Simulation summary

1. CdN6 (space group C2), at 5 GPa: rev-vdW-DF2 V/N 11.9 Å³ per atom
2. HfP2V3 (space group I4mm), +1.5% biaxial strain in the (110) plane: HISS electronic density of states near the Fermi level (within about 0.2 eV) 0.426 states/eV per atom, ΔE vs. the undeformed cell 9.764 meV/atom, average in-plane stress (tensile positive) 7.314 GPa
3. monoclinic As2Se3 (space group P2_1/c), -2% uniaxial strain along [001]: r2SCAN+rVV10 (remark: doubtful: the k-points may have missed a band edge, or a crossing of bands) calculated band gap 1.50 eV [lab value: unstrained As2Se3 (P21/c): band gap 1.8 eV]
4. GaIn2N4Sc (space group C2/m): MS0 V/N 11.6 Å³ per atom
5. zinc-blende BiIn: r²SCAN V/N 38.6 Å³ per atom [lab value: BiIn (P4/nmm): volume 29.88 Å³/atom (diffraction)]
6. AgAu6Li (space group Cmmm), +1.5% uniaxial strain along [010], other dimensions held: GGA-PBEsol electronic density of states near the Fermi level (within about 0.2 eV) 0.265 states/eV per atom, ΔE vs. the undeformed cell 1.927 meV/atom, stress along the uniaxial loading direction (positive for tension) 2.454 GPa
7. Cd2Cs2SSe2 (space group C2/m), -1% biaxial strain in the (100) plane: r²SCAN ΔE vs. the undeformed cell 0.900 meV/atom, average in-plane stress (tensile positive) -0.418 GPa
8. FrScTe2 (space group P6_3/mmc): SG4 lowest optical phonon frequency at Γ (imaginary shown as negative) 31.86 1/cm
9. AlCuV (space group P4/nmm): GGA-PBEsol V/N 13.1 Å³ per atom
10. AgSTeTl (space group I2_12_12_1): MACE-MPA-0 (machine-learned potential) lowest optical phonon frequency at Γ (imaginary shown as negative) 32.93 1/cm
11. Br4HgLi2 (space group P-42m): MACE-MPA-0 (machine-learned potential) formation energy from the elements -1.22 eV per atom
12. Ni3Sc2Y (space group P4/mmm): r2SCAN+rVV10 electronic density of states near the Fermi level (within about 0.2 eV) 0.646 states/eV per atom
13. corundum-type In2S3, +1% biaxial strain in the (10-10) plane, other dimensions held: r²SCAN (remark: without LO-TO splitting) top zone-centre optical mode 329 1/cm [lab value: unstrained In2S3 (tetragonal defect spinel, I41/amd): highest zone-centre phonon 367 cm⁻¹ (Raman scattering)]
14. HfRhAu2 (space group P4/mmm): SCAN V/N 16.4 Å³ per atom
15. AlB2-type B2Y (space group P6/mmm): GGA-PBEsol (ρλ)_c 14.18 10⁻¹⁶ Ω m²
16. Cs4IrO4 (space group C2/m): GGA-PBEsol lowest optical phonon frequency at Γ (imaginary shown as negative) 55.96 1/cm